DFT results

Compound; Symmetry; Case; Theory; Remark; Result; observed
tetragonal EuLi2GeS4; I-42m, No. 121; +1.5% (100) biaxial strain, out-of-plane dimension fixed; DFT (PBEsol); -; "maximum spin magnetic moment on a single atom 6.616 Bohr magnetons; elastic strain energy 2.497 meV/atom; average in-plane stress (tensile positive) 1.499 GPa"; -
Mn3Sn2S2; R-3m; -; SCAN; doubtful: it relaxed to a cell whose proportions differ from the given one's by over 8%; maximum spin magnetic moment on a single atom 3.482 Bohr magnetons; -
wurtzite MnTe; -; (10-10) plane strained biaxially by -2%; LAK; not the ground state; maximum spin magnetic moment on a single atom 4.442 Bohr magnetons; unstrained MnTe (NiAs type, P63/mmc): ordered moment 5 μB (for Mn)
triclinic RuScSr2O6; P-1, No. 2; lattice fixed to that of Sr2LaRuO6; hybrid DFT (HSE06); -; "maximum spin magnetic moment on a single atom 2.192 Bohr magnetons; median photon energy of the optical transitions 7.192 eV"; unstrained RuScSr2O6 (P21/c): ordered moment 1.97 μB (for Ru, 3 K, neutron powder diffraction)
monoclinic CrRbI3; C2/m, No. 12; opposite spins on successive (001) layers; DFT (r2SCAN); -; maximum spin magnetic moment on a single atom 3.722 Bohr magnetons; -
tetragonal Mn3TaSc2; P4/mmm, No. 123; -; DFT (PBEsol); doubtful; maximum spin magnetic moment on a single atom 2.255 Bohr magnetons; -
trigonal RhCoCuF6; P312, No. 149; uud state; TM; -; "maximum spin magnetic moment on a single atom 2.690 Bohr magnetons; E − E(parallel-spin start) -0.884 meV per Co atom"; -
MnO4; P2/m; spins alternating (001) planes; HSE06+D3(BJ); -; maximum spin magnetic moment on a single atom 2.817 Bohr magnetons; -
triclinic C4H10Br2CuN10; P-1, No. 2; under 8 GPa; PBEsol+SOC; -; "maximum spin magnetic moment on a single atom 0.496 Bohr magnetons; largest magnitude of the atomic orbital moment μ_L 0.018 Bohr magnetons"; -
monoclinic Mn3KO6; C2/m, No. 12; -; DFT (r2SCAN); -; maximum spin magnetic moment on a single atom 2.560 Bohr magnetons; -
alpha-oxygen (O); -; +1% [010] uniaxial strain; rev-vdW-DF2; -; maximum spin magnetic moment on a single atom 0.808 Bohr magnetons; -
monoclinic FeCrNa6Si2C2O14; Pm, No. 6; shear strain of +0.75% between the [010] and [100] directions; DFT (PBEsol); not the ground state; "maximum spin magnetic moment on a single atom 3.848 Bohr magnetons; elastic strain energy 0.064 meV/atom; shear stress σ_s 0.238 GPa"; -
Tl4MnSnF12; R-3m; at 2 GPa; DFT (PBEsol); -; maximum spin magnetic moment on a single atom 2.655 Bohr magnetons; -
orthorhombic CoTiSr4O8; Cmmm, No. 65; under 12 GPa; hybrid DFT (HSE06); -; maximum spin magnetic moment on a single atom 0.973 Bohr magnetons; -
trigonal Mn2PbF6; P-31m, No. 162; FM; DFT-LDA; -; maximum spin magnetic moment on a single atom 4.249 Bohr magnetons; -
trigonal GaCrF6; P-3, No. 147; -; MN15; -; maximum spin magnetic moment on a single atom 2.905 Bohr magnetons; -
monoclinic RuNa3F7; Cm, No. 8; lattice fixed to that of Ag3RuF7; DFT (r2SCAN); -; maximum spin magnetic moment on a single atom 1.636 Bohr magnetons; -
monoclinic CrCsP2S7; C2, No. 5; -; r2SCAN+rVV10; -; maximum spin magnetic moment on a single atom 2.968 Bohr magnetons; -
monoclinic PuGe2; C2/c, No. 15; -; DFT (PBEsol); -; maximum spin magnetic moment on a single atom 4.960 Bohr magnetons; -
monoclinic FeCu4Si2S7; C2, No. 5; -; WC; not the ground state; maximum spin magnetic moment on a single atom 3.333 Bohr magnetons; -
SrMnIn3; Pm-3m; +2% uniaxial strain along [001]; DFT (PBEsol); -; "maximum spin magnetic moment on a single atom 2.396 Bohr magnetons; elastic strain energy 4.173 meV/atom; stress along the uniaxial loading direction (positive for tension) 2.631 GPa"; -
rhombohedral AlNiAsSe; R3m, No. 160; lattice fixed to that of ZnAlAsSe; HISS; -; maximum spin magnetic moment on a single atom 1.278 Bohr magnetons; -
monoclinic Cr2Br7Cl; Cm, No. 8; -; PBE0-1/3; -; maximum spin magnetic moment on a single atom 2.958 Bohr magnetons; -
rhombohedral GaCoB2O6; R-3, No. 148; FM; SOGGA11; -; maximum spin magnetic moment on a single atom 3.002 Bohr magnetons; -